First-principles data

According to GW (G0W0@LDA), Sn2S3Se (space group P3m1) (-1% biaxial strain in the (0001) plane) has a calculated bandgap energy of 0.82 eV.

According to DFT-LDA, AgCNS (space group P63mc) has a calculated bandgap energy of 1.98 eV. In the lab, AgCNS (C2/c) shows a band gap of 3.4 eV (powder, nanostructure, diffuse reflectance).

At the CHGNet 0.3.0+D3(BJ) (machine-learned potential) level, half-Heusler SnAuSc (space group F-43m) (remark: without LO-TO splitting) shows a highest-frequency Γ mode without LO–TO splitting of 128 cm^-1.

According to DFT (PBEsol), TaWC2 (space group P4/mmm) has a cell volume per atom of 10.6 Å³ per atom.

According to DFT (PBEsol), TiNb2ZrSi4 (space group Pmm2) has an E_f of -0.52 eV/atom.

At the SevenNet-0 (machine-learned potential) level, ZnY4As4O (space group P-43m) shows a cell volume per atom of 22.7 Å³ per atom.

According to DFT (PBE), YGaSn (space group P-62m) has a cell volume per atom of 23.7 Å³ per atom.

According to WC, YAlSi2O7 (space group C2/m) has a conduction-band effective mass of 0.49 mₑ.

At the PET-OMat-S (machine-learned potential) level, Hf3ZrN4 (space group Pm-3m) shows a cell volume per atom of 11.8 Å³ per atom.

At the PET-OMat-S (machine-learned potential) level, Pb2Cs2Br5I (space group Cmmm) (ε_biax = +0.8% in the (010) plane) shows a cell volume per atom of 45.5 Å³ per atom.

According to DFT-LDA, HfMoN2 (space group P-6m2) has a density of states within about 0.2 eV of the Fermi energy of 0.608 states/eV per atom and an average Fermi velocity of 2.952 10⁵ m/s.

At the MACE-MPA-0+D3(BJ) (machine-learned potential) level, Mo2S3Se (space group P-3m1) (+1% biaxial strain in the (0001) plane) shows a cell volume per atom of 18.6 Å³ per atom.

According to PET-OMat-S (machine-learned potential), Ni3CoSi2 (space group P2_1/m) ((001) biaxial strain, ε∥ = +3.6%, ε⊥ = 0) has an energy relative to the unstrained structure of 35.47 meV per atom and an average in-plane normal stress (+ tensile, − compressive) of 13.19 GPa.

At the PBE+D3(BJ) level, tetradymite-type Sb2SeTe2 (space group R-3m) (ε_biax = +2.25% in the (0001) plane) shows a (0001) out-of-plane strain of -2.475 %.

At the PBE+D3(BJ) level, MoTaS4 (space group C2/m) (ε = +3% along [010], all other strain components zero) (remark: doubtful) shows a density of states within about 0.4 eV of the Fermi energy of 0.423 states/eV per atom.

At the DFT (PBEsol) level, HgNaAs (space group P4/nmm) shows a density of 7.004 g/cc, a ⟨dNN⟩ of 2.876 angstrom, a cell parameter a of 4.440 angstrom, a c-axis length of 7.181 angstrom and a mean bond length between the Hg site and its 4 nearest neighbours of 2.815 angstrom.